First-principles data

[PET-OMat-S (machine-learned potential)] Sc4InAlN6 (Amm2): E_form = -1.39 eV atom⁻¹
[HSE] chalcopyrite zinc tin arsenide (I-42d), under uniaxial strain of -0.8% in the [001] direction: calculated lowest direct band-gap energy E_dir = 0.646 eV, ΔE vs. the undeformed cell = 0.309 meV atom⁻¹, uniaxial stress (+ tensile, − compressive) = -0.497 GPa; vs expt.: unstrained ZnSnAs2 (I-42d): band gap 0.59 eV (single crystal)
[r²SCAN] Ba2SrNa (P4mm): DOS within ~0.2 eV of EF = 1.266 states/eV per atom, mean carrier speed at the Fermi energy = 2.231 10⁵ m/s, directionally averaged bare plasma frequency = 2.064 eV, in-plane Drude plasma frequency = 2.273 eV, ρ × λ (directional average) = 37.75 10⁻¹⁶ Ω m², product of resistivity and electron mean free path in the ab plane = 31.43 10⁻¹⁶ Ω m²
[PET-OMat-S (machine-learned potential)] SrCaPdGa (Amm2): lowest zone-center optical phonon frequency (negative if imaginary) = 77.98 cm-1
[r²SCAN] AlB4P3As2 (R3m): lowest zone-center optical phonon frequency (negative if imaginary) = 92.16 cm-1
[r2SCAN+SOC] LuInC3N6 (R3c): electron effective mass m* = 0.88 m₀
[SOGGA] AlB2-type chromium diboride: net spin moment = 0.15 Bohr magnetons per atom
[EAM (force field)] W3Ta8Mo (Immm), at 16 GPa (remark: without LO-TO splitting): top zone-centre optical mode = 231 cm-1
[PET-MAD-S 1.6 (machine-learned potential)] TiZn5 (Cmmm): bulk modulus K = 90 GPa
[HSE] Ba3SrAg4S6 (Cm): lowest zone-center optical phonon frequency (negative if imaginary) = 39.41 cm-1
[GGA-PBEsol] ZrTiSi2 (Pmn21): bulk modulus K = 153 GPa
[GGA-PBEsol] AlB2-type vanadium diboride (P6/mmm): DOS within ~0.4 eV of EF = 0.388 states/eV per atom, directionally averaged bare plasma frequency = 6.172 eV, in-plane Drude plasma frequency = 5.881 eV, unscreened plasma frequency along c = 6.716 eV, ρ × λ (directional average) = 7.061 10⁻¹⁶ Ω m², product of resistivity and electron mean free path in the ab plane = 7.530 10⁻¹⁶ Ω m²
[GGA-PBEsol] Ta2Pd (P4/nmm), under 2 GPa: cell volume per atom = 16.4 Å³ per atom
[HSE] HgCd3S2Te2 (P3m1): calculated bandgap energy = 0.53 eV
[SevenNet-l3i5 (machine-learned potential)] CaHOF (R3m): lowest zone-center optical phonon frequency (negative if imaginary) = 225.7 cm-1
[HSE] In2Al2PAs3 (P-4m2), +2% (110) biaxial strain, out-of-plane dimension fixed: lowest zone-center optical phonon frequency (negative if imaginary) = 61.92 cm-1
[HSE] TiMoSi (P4/nmm): DOS within ~0.2 eV of EF = 0.504 states/eV per atom
[GGA-PBEsol] CsKPdCl4 (Pmmm), -1.5% isotropic strain within the (001) plane: static dielectric constant κ = 5.1
[GGA-PBEsol] SrPt4In (F-43m): bulk modulus K = 156 GPa
[MS-PBEl] Au4CaSb2 (R-3m): DOS within ~0.2 eV of EF = 0.284 states/eV per atom
[r²SCAN] FeCo2PdN (P4/mmm): lowest zone-center optical phonon frequency (negative if imaginary) = 156.4 cm-1
[rev-vdW-DF2] Ni5Si (Cmmm): DOS within ~0.2 eV of EF = 1.232 states/eV per atom, spin polarization near the Fermi level = -15.86 %, maximum site-projected spin moment = 0.101 Bohr magnetons
[TM] NiCuTe (F-43m), at 20 GPa: calculated bandgap energy = 0.00 eV
[GGA-PBEsol] Ge2ClF5 (I4mm): cell volume per atom = 18.2 Å³ per atom